DFT results

crystal & space group & case & method & remark & result & experimental value \\
\hline
KPrTe2 & R-3m & (11-20) surface, 4.6 Å film & HSE06+SOC & doubtful: this k-mesh is coarse for a metal & electron affinity χ 2.71 eV & - \\
BaSrIrAl & Cm & - & SG4 & - & average volume per atom 33.8 A^3/atom & - \\
SrAu2Ga2 & P4/nmm & neutral Au vacancy (4-fold site), 30-atom cell & r2SCAN meta-GGA & - & mean outward NN displacement Δr around the defect -0.055 Å; maximum change in position of a host atom 0.175 Å & - \\
Hf3NbC2Si2 (11-20) surface & P3m1 & 6.4 Å thick film & HSE06 hybrid DFT & doubtful: it includes the strain energy of another functional's geometry & surface energy γ 2.35 J/m2 & - \\
In8P3Sb5 & R3m & neutral In vacancy defect (site 8 of 8), 48-atom supercell, elemental reference states & r2SCAN+D4+SOC & doubtful: it includes the strain energy of another functional's geometry & defect formation energy 3.19 eV & - \\
GdLuO3 (001) surface & Pnma & 11.2 Å thick film & r2SCAN meta-GGA & - & net magnetic moment μ 1.40 μ_B/atom & - \\
NaBa3RuO6 & R-3c & Co incorporated on the Ru sublattice, 1 out of 4 & DFT (PBEsol) & not the ground state & energy of substitution 1.54 eV & - \\
CaPdIn2 (001) surface & Cmcm & 11.6 Å thick film & r2SCAN+SOC & - & electron work function 4.14 eV & - \\
MgCu5 & C2/m & - & r2SCAN+rVV10 & - & density of electronic states g(E) within roughly 0.2 eV on either side of the Fermi level 0.303 states/eV per atom & - \\
Zr2InAl (110) surface & P4/mmm & 6.5 Å thick film & DFT-LDA & - & electron work function 4.04 eV & - \\
Zr2AuAl2 & C2/m & Cd incorporated on the Au sublattice, 1 out of 6 & DFT (PBEsol) & - & density of electronic states g(E) within roughly 0.4 eV on either side of the Fermi level 0.610 states/eV per atom & - \\
Zr2NbSe6 & C2/m & nanosheet, 1 layer thick & r2SCAN+D3(BJ) & - & E_f -1.24 eV/atom & - \\
LaFeAl4 & Pmma & (001) surface, 6.9 Å film & DFT (PBEsol) & - & net magnetic moment μ 0.26 μ_B/atom & - \\
NbNi3 (0001) surface & P6_3/mmc & 8.5 Å thick film & HSE03 & - & calculated energy band gap 0.00 eV & - \\
magnesium sesquicarbide (Mg2C3) & C2/m & (010) facet, 7.0 Å thick film & r2SCAN+rVV10 & - & calculated min. direct gap 2.052 eV & - \\
SrCaIr2Si2 & P4mm & neutral Ir vacancy defect, 24-atom host supercell & HSE12s & - & density of electronic states g(E) within roughly 0.4 eV on either side of the Fermi level 0.426 states/eV per atom & - \\
Zr3RuLiZn & I4/mmm & - & r2SCAN meta-GGA & - & average volume per atom 18.0 A^3/atom & - \\
Ti5Nb3C2N6 & Pm & - & r2SCAN meta-GGA & - & density of electronic states g(E) within roughly 0.4 eV on either side of the Fermi level 0.384 states/eV per atom & - \\
BiTe2Br4 & P-1 & I incorporated on the Te sublattice (site 2 of 2), 1 out of 8 & r2SCAN+rVV10 & - & energy of substitution 0.10 eV & - \\
TaNbW2C3 & R3m & neutral W vacancy (3-fold site), 28-atom cell & HSE12s & - & density of electronic states g(E) within roughly 0.4 eV on either side of the Fermi level 0.302 states/eV per atom & - \\
Pt5NiAs & Pmmm & Si incorporated on the As sublattice, 1 out of 4 & r2SCAN meta-GGA & - & net spin magnetic moment per cell 0.000 μB & - \\
Ti3GaO & Cmcm & (110) surface, 5.9 Å film & DFT-LDA & - & calculated energy band gap 0.00 eV & bulk Ti3GaO (Cmcm): band gap = 0 eV (metallic, no gap) \\
YCoSb2 (100) surface & P4/nmm & 8.5 Å thick film & HSEsol & - & net magnetic moment μ 0.42 μ_B/atom & - \\
HfIrGe & P63mc & (11-20) surface, 10.6 Å film & DFT-LDA & doubtful: the cells may differ in a second way, such as a distortion that only some of them made, so their differences needn't come from the stated change & electron work function 4.64 eV & - \\
Mn2Pd4SnSb & R-3m & Co incorporated on the Mn sublattice, 1 out of 8 & r2SCAN meta-GGA & - & energy of substitution 1.32 eV & - \\
InAl4As4Sb & R3m & neutral As on the Sb site, 40-atom host supercell & SCAN0 & - & calculated maximum bandgap in the neighbourhood of the Fermi energy 2.319 eV; calculated highest occupied to lowest unoccupied eigenvalue gap 2.319 eV & - \\
CoCuAgAl2 & Cmcm & - & SevenNet-0 (machine-learned potential) & - & E_f 0.12 eV/atom & - \\
TaC & P63/mmc & - & r2SCAN meta-GGA & - & density of electronic states g(E) within roughly 0.4 eV on either side of the Fermi level 0.350 states/eV per atom & - \\
TlCuS & P4/nmm & - & GW (G₀W₀@PBEsol) & - & calculated min. direct gap 1.070 eV & - \\
BiIn2GaS6 (010) surface & P2_1/m & 7.6 Å thick film & HISS+SOC & - & ionisation energy 7.39 eV & - \\
Ca4Ru4B3C & I4mm & - & SCAN & doubtful: it includes the strain energy of another functional's geometry & E_f -0.27 eV/atom & - \\
Ti2MnIn (110) surface & P4/mmm & 6.4 Å thick film & HISS & doubtful: it includes the strain energy of another functional's geometry & surface energy γ 2.11 J/m2 & - \\